Simulation summary

When NiTiTe2 (space group No. 156) is calculated with r2SCAN+rVV10, the magnetic moment is 0.00 μB per atom. When chromium (space group No. 229) is calculated with DFT-r2SCAN, the magnetic moment is 0.00 μB per atom. We ran DFT-HSE06 on Pt2TiO6 (space group No. 65) and found that its magnetic moment is 0.00 μB per atom. We ran DFT-r2SCAN on AgScIr2O6 (space group No. 12) and found that its magnetic moment is 0.00 μB per atom. We ran DFT-r2SCAN on Sr2CrOsO6 (space group No. 148) and found that its magnetic moment is 0.00 μB per atom. As measured, it has a saturation moment per atom of 0.022 μB (polycrystal, 4.5 K, vibrating-sample magnetometry up to 35 T). When Co2GaTaS6 (space group No. 119) is calculated with r2SCAN+rVV10 (remark: the magnetic order is undecided), the magnetic moment is 0.04 μB per atom. When K4NbB3N6 (space group No. 229) is calculated with DFT-r2SCAN, the magnetic moment is 0.00 μB per atom. When AgCoF5 (space group No. 15) is calculated with r2SCAN+U, the magnetic moment is 0.00 μB per atom. We ran DFT-r2SCAN on Pt7Al3O6 (space group No. 164) (remark: the magnetic order is undecided) and found that its magnetic moment is 0.05 μB per atom. When TiCF7 (space group No. 139) is calculated with r2SCAN+U+rVV10 (remark: the magnetic order is undecided), the magnetic moment is 0.11 μB per atom. When Ti2VCoZnSi (space group P4/nmm) is calculated with DFT-r2SCAN (remark: the magnetic order is undecided), the magnetic moment is 0.00 μB per atom. When sodium hexafluoroferrate (space group No. 14) is calculated with DFT-r2SCAN (remark: the magnetic order is undecided), the magnetic moment is 0.00 μB per atom.